FeB-type HfSi | r²SCAN | E_form: -0.86 eV atom⁻¹; vs lab value: formation enthalpy = -142.26 kJ/mol
RuGa2 (Fddd), on the r2SCAN structure | RPA | E_form: -0.47 eV atom⁻¹; vs lab value: formation enthalpy = -123 kJ/mol, or -0.4249 eV/atom (powder, high-temperature direct synthesis calorimetry)
TlCl (Pm-3m) | LAK | E_form: -1.37 eV atom⁻¹; vs lab value: formation enthalpy = -204 kJ/mol, or -1.06 eV/atom (CsCl type)
VTl₃S₄ (I-43m) | vdW-DF-cx | E_form: -0.62 eV atom⁻¹
CaAl2Si2O7(OH)2·H2O (Cmcm) | DFT-LDA | E_form: -2.72 eV atom⁻¹; vs lab value: formation enthalpy = -1165.2 kcal/mol for CaAl2Si2O8(H2O)2 (lawsonite, 298 K)
ZrRb₂F₆ (P-3m1) | MS2 | E_form: -3.39 eV atom⁻¹
sulvanite-type NbCu₃Se₄ | HSEsol | E_form: -0.65 eV atom⁻¹
AgTlSe₂ (P-31m) | AM05 | E_form: 0.09 eV atom⁻¹
rocksalt KH | BEEF-vdW | E_form: -0.26 eV atom⁻¹; vs lab value: formation enthalpy = -14.2 kcal/mol, or -0.308 eV/atom (298 K)
FeO (Fm-3m) | r2SCAN+rVV10 | E_form: -1.30 eV atom⁻¹; vs lab value: formation enthalpy = -271.9 kJ/mol, or -1.409 eV/atom (298 K)
Ti₄O₇ (P-1) | optB86b-vdW | E_form: -3.18 eV atom⁻¹; vs lab value: formation enthalpy = -3404.5 kJ/mol, or -3.2078 eV/atom (single crystal, 298.15 K, 3rd law equilibria)
pyrite-type RuS2 (Pa-3) | PBE+D3 | E_form: -0.69 eV atom⁻¹; vs lab value: formation enthalpy = -47 kcal/mol (298 K)
c-Zr3N4 (I-43d) | r²SCAN | E_form: -1.75 eV atom⁻¹
Hg₂SO₄ (P2/c) | RPBE | E_form: -0.78 eV atom⁻¹; vs lab value: formation enthalpy = -741.99 kJ/mol (298 K)
CrF3 (R-3c) | DFT-LDA | E_form: -2.76 eV atom⁻¹; vs lab value: formation enthalpy = -265.2 kcal/mol (298 K)
CeSi (Pnma) | GGA-PBE | E_form: -0.65 eV atom⁻¹
CuCsS₆ (P-1) | r2SCAN+D3 | E_form: -0.41 eV atom⁻¹
LiNO₃ (R-3c) | B3LYP | E_form: -0.94 eV atom⁻¹; vs lab value: formation enthalpy = -483.1 kJ/mol (298 K)
NbI₅ (P-1) | r2SCANh | E_form: -0.56 eV atom⁻¹; vs lab value: NbI5 (phase not stated): formation enthalpy = -270 kJ/mol (298 K)
Tb₂Ba₃P₄S₁₆ (Pbcn) | PBE0 | E_form: -1.35 eV atom⁻¹
α-WB (I4₁/amd) | r2SCAN+rVV10 | E_form: -0.39 eV atom⁻¹; vs lab value: formation enthalpy = -66.1 kJ/mol (tetragonal, 298 K)
Ni₃Ce₇ (P6₃mc) | PBE+D3 (remark: it relaxed far from the starting structure) | E_form: -0.11 eV atom⁻¹
ZnGdCsTe₃ (Cmcm) | vdW-DF2 | E_form: -1.18 eV atom⁻¹
Ti₂SrBaO₆ (Fm-3m) | HSE06+D3 | E_form: -3.36 eV atom⁻¹
Cr7C3 (Pnma) | rVV10 | E_form: -0.04 eV atom⁻¹; vs lab value: formation enthalpy = -149.2 kJ/mol, or -0.1546 eV/atom (298 K, adiabatic oxygen combustion calorimetry)
BaTi5O11 (P21/c) | r2SCAN+rVV10 | E_form: -3.43 eV atom⁻¹
OsO₄ (C2/c) | BEEF-vdW, with its ensemble's spread | E_form: -1.05 eV atom⁻¹; vs lab value: formation enthalpy = -94.2 kcal/mol, or -0.817 eV/atom (yellow, 298 K)
β-CdTeO₃ | GGA-PBE | E_form: -1.08 eV atom⁻¹; vs lab value: CdTeO3 (phase not stated): formation enthalpy = -645.6 kJ/mol (crystalline)
B32 AlLi | r²SCAN | E_form: -0.19 eV atom⁻¹; vs lab value: formation enthalpy = -13 kcal/mol, or -0.282 eV/atom (298 K)
Tl2CdSnSe4 (I-42m) | vdW-DF-cx | E_form: -0.43 eV atom⁻¹
Tl₂O₃ (Ia-3) | revPBE | E_form: -0.50 eV atom⁻¹; vs lab value: formation enthalpy = -0.8097 eV/atom (298 K)
B2 HfRu (Pm-3m) | BLYP | E_form: -0.81 eV atom⁻¹; vs lab value: formation enthalpy = -183.6 kJ/mol (calorimetry)